First-principles data

formula  symmetry  case  functional  remark  result  experimental value
VSe$_2$H  -  ultrathin sheet, parallel-stacked bilayer, Se on top of Se  rVV10  -  E$_{vac}$ − E$_{VBM}$ 5.75 eV  -
tetragonal Zn$_2$Ru$_4$VNb  P4/mmm  m/n superlattice, m = 1, n = 1  MS-PBEl  doubtful: it includes the strain energy of another functional's geometry  formation energy -0.27 eV/atom  -
trigonal Bi$_2$SnNi  P3m1  -  rSCAN  -  D(E) averaged from about 0.4 eV below to about 0.4 eV above E$_F$ 0.597 states/eV per atom  -
tetragonal PdZrHfMg  P4mm  -  RPA@r2SCAN  -  formation energy -0.41 eV/atom  -
MgCdSc4O2  R-3m  2 + 2 superlattice  SevenNet-l3i5 (machine-learned potential)  doubtful: it relaxed to a cell whose proportions differ from the given one's by over 8%  cell volume per atom 17.0 Å^3/atom  -
α-cristobalite GeO$_2$  P4$_1$2$_1$2  -  HSE  -  m$_e$* 0.45 mₑ  -
rhombohedral Cu$_6$PtPdMg$_4$  R-3m  m/n superlattice, m = 1, n = 1  GGA-PBEsol  -  formation energy -0.32 eV/atom  -
orthorhombic Ga$_2$InAuLa  Imm2  -  MACE-MPA-0 (machine-learned potential)  -  cell volume per atom 22.7 Å^3/atom  -
WB4  Immm  -  PET-OMat-S (machine-learned potential)  -  B$_0$ 269 GPa  WB4 (hexagonal hP10, P63/mmc): bulk modulus = 262.5 GPa (single crystal, 295 K, single-crystal X-ray diffraction under pressure to 54 GPa)
rhombohedral ZnCN$_2$  R-3m  -  r2SCAN+D3(BJ)  -  median photon energy hν for optical transitions 7.354 eV  -
MgMnMo2O8  P-1  2 + 2 superlattice  HSE  not the ground state  computed band gap E$_g$ 2.01 eV  -
Sb$_2$S$_2$Te  -  ultrathin sheet  HSE12s  -  E$_{vac}$ − E$_{VBM}$ 6.24 eV  -
tetragonal InAuPt$_2$  I4/mmm  -  r²SCAN  -  ρ$_{calc}$ 17.26 g/cc; ⟨d$_{NN}$⟩ 2.848 Å; a 4.174 Å; lattice constant c 7.753 Å; mean Au–neighbor distance (12 nearest neighbors) 2.882 Å  -
monoclinic TaAs$_2$  C2/m  -  LAK  -  cell volume per atom 18.6 Å^3/atom  -
rhombohedral Ti$_3$Ta$_3$Ge$_2$  R32  m/n superlattice, m = 1, n = 1  HSE  doubtful: it includes the strain energy of another functional's geometry  formation energy -0.32 eV/atom  -
orthorhombic CrMnWReTa$_4$  Pmm2  m/n superlattice, m = 1, n = 1  HSE  -  cell volume per atom 15.5 Å^3/atom  -
monoclinic Ga$_2$CuAgSe$_2$Te$_2$  C2  -  PET-OMat-S+D3(BJ) (machine-learned potential)  -  formation energy -0.29 eV/atom  -
Pt2Mg3Ag3  R-3m  2 + 2 superlattice  GGA-PBEsol  -  formation energy -0.31 eV/atom  -
cubic LiNi$_3$  Pm-3m  -  RPA@PBEsol  doubtful: it includes the strain energy of another functional's geometry  formation energy 0.05 eV/atom  -
monoclinic ZrHfMg  P2$_1$/m  m/n superlattice, m = 2, n = 2  PET-MAD-S 1.6 (machine-learned potential)  -  cell volume per atom 23.1 Å^3/atom  -
orthorhombic AuPd$_2$Ni$_2$  Pmmm  m/n superlattice, m = 1, n = 1  GGA-PBEsol  -  formation energy 0.05 eV/atom  -
orthorhombic SnNi$_2$Sb  Amm2  -  r²SCAN  -  computed band gap E$_g$ 0.00 eV  -
MgPb2SnS4  C2/m  -  HSE  -  computed band gap E$_g$ 0.86 eV  -
tetragonal Au$_2$NiFe  P4mm  -  PBEsol+DMFT  -  maximum long-time d-shell magnetic moment in the paramagnetic phase 2.537 μB; largest instantaneous d-shell moment m$_{inst}$ 2.741 μB  -
orthorhombic NbInO$_4$  P2$_1$2$_1$2  -  HSE  -  a 4.811 Å; cell length b 5.137 Å; lattice constant c 5.865 Å; ρ$_{calc}$ 6.225 g/cc; ⟨d$_{NN}$⟩ 1.991 Å; mean In–neighbor distance (4 nearest neighbors) 2.082 Å  -
monoclinic SnThS$_3$  P2$_1$/m  -  r²SCAN  -  cell volume per atom 25.4 Å^3/atom  -
orthorhombic ordered Al$_{0.5}$In$_{0.5}$Se  Pmmn  m/n superlattice, m = 2, n = 2  r²SCAN  doubtful  m$_e$* 0.14 mₑ  -
tetragonal CoSiGe  P4/mbm  m/n superlattice, m = 1, n = 1  GGA-PBEsol  -  formation energy -0.32 eV/atom  -
tetragonal Mn$_4$NbTaHf$_2$  P4/mmm  m/n superlattice, m = 1, n = 1  SCAN  -  magnetic moment 0.11 μB/atom  -
tetragonal In$_2$Co  I4/mcm  -  GGA-PBEsol  -  C$_{33}$ 75.94 GPa; C$_{44}$ 44.12 GPa; largest normal-mode wavenumber at the simulation cell's Brillouin-zone center 238.8 1/cm; VRH Poisson's ratio 0.159; speed of sound (longitudinal, polycrystalline) 3.632 km s⁻¹; transverse elastic wave velocity in the polycrystal 2.314 km s⁻¹  -
Rb2AgAuC4  Pmmm  1 + 1 superlattice  r²SCAN  -  cell volume per atom 26.8 Å^3/atom  -
InSb2Te4  -  sheet, two layers, turned 180°, Te over Te  rev-vdW-DF2  doubtful  D(E) averaged from about 0.2 eV below to about 0.2 eV above E$_F$ 0.519 states/eV per atom  -